DFT results

r2SCAN+rVV10 predicts that hexagonal La₂Rh₂I [P6₃/mmc, hexagonal] has a current spin polarisation (positive for majority spin) of 0.0 %, an rms electron velocity at the Fermi level of 2.63 10⁵ m/s, a minimum plasma frequency over all directions of 1.03 eV, an electron mean free path–resistivity product λρ_0 of 32.1 10⁻¹⁶ Ω m², a resistivity–mean free path product along the most favorable axis of 23.5 10⁻¹⁶ Ω m² and a ρλ along the worst axis of 120.5 10⁻¹⁶ Ω m².
hybrid DFT (HSE06) predicts that orthorhombic CsBi₂CuS₄ [Cmc2₁, orthorhombic] has a calculated direct gap E_g^dir of 1.27 eV and a calculated electronic band gap E_g with SOC included of 0.64 eV.
r2SCAN+U predicts that In2CrVO6 [R3] (remark: the magnetic order is undecided) has a net spin moment of 0.50 μ_B/atom.
Boltzmann equation in r2SCAN gives trigonal CaZn₂P₂ [P3̄m1, trigonal] a Wigner coherence term as a fraction of the total lattice thermal conductivity at 300 K (r2SCAN, Boltzmann transport) of 2 %, a directionally averaged lattice contribution to the thermal conductivity at 300 K (DFT, r2SCAN) of 6.33 W/mK, a max/min LTC anisotropy at 300 K (DFT-r2SCAN + BTE) of 1.47, a smallest eigenvalue of the κ_L tensor at 300 K (r2SCAN-BTE) of 4.81 W/mK and a mean fractional phonon linewidth at T = 300 K from r²SCAN Boltzmann transport calculations of 2.4 %. As measured, CaZn2P2 (P-3m1) has a thermal conductivity of 3.3 W/(m K) (295 K, experimental lattice thermal conductivity).
DFT (r2SCAN) predicts that cubic Ba₂SnNbO₆ [Fm3̄m, cubic] has a net spin moment of 0.00 μ_B/atom.
r2SCAN, of the electrons alone gives orthorhombic BaSrBr₄ [Pmc2₁, orthorhombic] a linear birefringence of 0.007 and a real part of the refractive index of 1.864.
r2SCAN+rVV10 gives orthorhombic Cu₃Te₂Se [Pmmn, orthorhombic] an intermediate-to-maximum principal plasma frequency ratio of 0.72.
r2SCAN+rVV10 gives rhombohedral Tl₂BaS₂ [R3̄m, rhombohedral] an effective hole mass m_h* along the direction of largest mass of 0.50 m₀, a VB1–VB2 splitting at the VBM of 1.34 eV, a minimum energy separation to the next conduction band for states near the CBM of 0.37 eV, a smallest energy separation to the next band among states near the valence band maximum of 1.23 eV and an average effective mass of the heavier carrier of 0.54 m₀.
DFT (r2SCAN) predicts that monoclinic La₂MgZrO₆ [P2₁/m, monoclinic] has a formation enthalpy of -3.58 eV/atom.
r2SCAN, averaged at 300 K predicts that orthorhombic YSeI [Pmmn, orthorhombic] has an avg. m_h* of 0.90 m₀.
G0W0 from r2SCAN predicts that cubic Zn₃WN₄ [P4̄3m, cubic] (start: r²SCAN) has a minimum direct gap from r²SCAN-based G₀W₀ of 3.60 eV and a minimum direct gap minus fundamental gap from G0W0 on top of r2SCAN of 0.45 eV.
r2SCAN+rVV10 predicts that K3PtGe4 [Pmmn] has a mass density of 4.36 g cm⁻³, a decomposition energy ΔE_d (compound minus competing phases) of 37 meV per atom, a cohesive energy of 3.44 eV/atom and a D(E_F) of 0.18 per eV per atom.
r2SCAN+D4 gives AlPBr4Cl4 [P-4m2] a principal component of the electric field gradient at the chlorine nucleus of 32.48 10²¹ V/m², an asymmetry parameter of the electric field gradient at the chlorine site of 0.02, a ³⁵Cl NQR frequency of 32.08 MHz and a ³⁵Cl nuclear quadrupole coupling constant of 64.16 MHz.
phonons alone in r2SCAN, at 300 K gives hexagonal Ti₃B₄Sb [P6̄m2, hexagonal] an electron mean free path λ at 300 K (r2SCAN) of 9.2 nm.
Boltzmann equation in PET-MAD, on a structure that the potential relaxed and DFT didn't predicts that tetragonal Th₂O₃S [P4/nmm, tetragonal] (temperature: 300) has a mean lattice thermal conductivity κ_L at 300 K (BTE, machine learning potential) of 6.44 W/mK, a highest principal lattice thermal conductivity at 300 K from the Peierls–Boltzmann equation with a machine-learned force field of 7.96 W/mK, a Boltzmann-transport lattice thermal conductivity κ_l along the poorest-conducting direction at 300 K from a machine-learned force field of 3.41 W/mK, a ratio of κ_L along the most conductive direction to that along the least conductive at 300 K (Boltzmann transport, ML interatomic potential) of 2.34, an isotropic average of κ_l at 300 K in the absence of isotopic disorder (MLFF-based Boltzmann transport calculation) of 6.45 W/mK and an average phonon broadening relative to mode frequency at 300 K from the BTE with a machine-learning force field of 2.1 %.
hybrid DFT (HSE06) gives defect chalcopyrite CdGa2S4 [I-4] a calculated E_g of 3.26 eV. Measurements on it find a band gap of 3.44 eV.
hybrid DFT (HSE06) gives orthorhombic PON [Ima2, orthorhombic] an ion-clamped dielectric constant of 2.83, a min. optical phonon freq. (Γ point) of -126 1/cm and a highest zone-centre phonon wavenumber with the longitudinal-optical (LO) correction of 1624 1/cm.
r2SCAN+rVV10 with independent particles and G0W0's gap, at long wavelengths predicts that rhombohedral CaLa₂GeCl₄ [R3̄m, rhombohedral] has an independent-particle birefringence Δn in the long-wavelength limit of 0.706 and an independent-particle refractive index in the long-wavelength limit of 2.90.
HSE06 with spin-orbit coupling predicts that wurtz-stannite AgCd₂GaSe₄ has a HSE06+SOC band gap of 1.53 eV, a Δ_SO (HSE06+SOC) of 0.337 eV, a HSE06 spin splitting at the valence band maximum of 0.000 meV, a Rashba parameter at the valence band maximum (HSE06) of 0.16 eV Å, a HSE06 VB-edge uniaxial spin fraction of 98 % and a HSE06 overall share of valence-band-edge spins along a single axis of 97 %. Measurements on it find a band gap of 1.7 eV (293 K, optical absorption edge).
vdW-DF3-opt2 gives KIF6 [R-3m] a volume of 16.2 Å³/atom.
a learned potential gives rhombohedral Hg₇Sb₂ [R3̄, rhombohedral] a relative energy ΔE of the most stable other search candidate vs. this crystal (both optimised with a machine-learned potential alone) of -6 meV per atom.
r2SCAN with spin-orbit coupling gives CaPb2Bi2Sb2 [R-3m] an E_inv (r2SCAN, negative for inverted bands) of -1.27 eV.
r2SCAN, of the electrons alone, at long wavelengths gives monoclinic Nd₂Ti₃O₉ [C2/m, monoclinic] a real part of the refractive index of 2.378 and a linear birefringence of 0.022.
r2SCAN+D4 predicts that tetragonal UOBr₄ [I4/m, tetragonal] has a mass density of 5.09 g cm⁻³ and a decomposition energy ΔE_d (compound minus competing phases) of 9 meV per atom.
DFT (r2SCAN) predicts that YZn2Ge2 [P-3m1] has a mass density of 6.01 g cm⁻³ and a D(E_F) of 0.364 per eV per atom.
hybrid DFT (HSE06) gives rhombohedral PbGeSe₂ [R3̄m, rhombohedral] a calculated E_g of 0.41 eV.
hybrid DFT (HSE06) predicts that cubic pyrochlore Cd₂Nb₂O₇ has a calculated E_g of 3.55 eV.
Boltzmann equation in r2SCAN predicts that trigonal ThCu₂P₂ [P3̄m1, trigonal] (temperature: 300) has an orientation-averaged phonon thermal conductivity at 300 K from r²SCAN Boltzmann transport calculations of 9.03 W/mK and a Wigner coherence term as a fraction of the total lattice thermal conductivity at 300 K (r2SCAN, Boltzmann transport) of 1 %.
DFT (r2SCAN) gives SrZn4Al [Cmmm] a volume of 18.5 Å³/atom.
r2SCAN, of the electrons alone predicts that orthorhombic NaCuThTeS₂ [Cmcm, orthorhombic] has a real part of the refractive index of 2.415.
DFT (r2SCAN) gives rhombohedral K₂Sn₂O₃ [R32, rhombohedral] a volume of 21.3 Å³/atom. When K2Sn2O3 (R-3m) is measured, the volume is 21.28 Å³/atom (diffraction).
r2SCAN+rVV10 gives monoclinic RbTl₂BSe₃ [P2₁, monoclinic] a mass density of 6.17 g cm⁻³, a decomposition energy ΔE_d (compound minus competing phases) of 9 meV per atom and a cohesive energy of 3.47 eV/atom.